Simulation summary

| Compound | Space group | Case | Theory | V/N [Å^3/atom] | measured |
|---|---|---|---|---|---|
| ordered In0.8Ga0.2As0.4P0.6 | R3m | - | DFT-LDA | 24.9 | - |
| Hf2Ti2CN3 | P4mm | - | PET-OMat-S (machine-learned potential) | 11.0 | - |
| V4GaSiC2 | P-6m2 | - | DFT (r2SCAN) | 11.5 | - |
| gamma′-GaSe | R-3m | at 3 GPa | rev-vdW-DF2 | 23.1 | GaSe (P63/mmc) at ambient pressure: volume 24.13 Å³/atom (diffraction) |
| RbKAuAs | P21/m | - | DFT (r2SCAN) | 31.2 | - |
| TaRu3Ge2 | P4/mmm | +0.8% uniaxial deformation along [001] | DFT (r2SCAN) | 14.3 | - |
| wolframite-type MgWO4 | P2/c | - | DFT-LDA | 10.6 | volume 10.98 Å³/atom (diffraction) |
| La4SnSe3 | I4/mmm | -0.8% uniaxial deformation along [100] | hybrid DFT (HSE06) | 29.9 | - |
| BeCdZn2Se4 | R3m | - | DFT (r2SCAN) | 22.8 | - |
| ZnTe | F-43m | +1.2% uniaxial strain along [001] | bond-order (force field) | 27.5 | unstrained ZnTe (F-43m): volume 28.08 Å³/atom (diffraction) |
| gallium(III) arsenide | - | - | MS2 | 23.0 | volume 22.59 Å³/atom (diffraction) |
| Cu2Ga2SeTe3 | C2 | -3.6% biaxial strain in the (001) plane | PET-OMat-S (machine-learned potential) | 25.7 | - |
| CdIn2SnAs4 | I-42m | - | rev-vdW-DF2 | 29.7 | - |
| LaRu2Al2B | P4/mmm | - | DFT (PBEsol) | 16.4 | volume 16.73 Å³/atom (295 K, diffraction) |
| Zr3S2Se2Te2 | P3m1 | - | DFT-LDA | 24.2 | - |
| CuAl2-type AgIn2 | - | - | r²SCAN+SOC | 22.4 | volume 22.17 Å³/atom (diffraction) |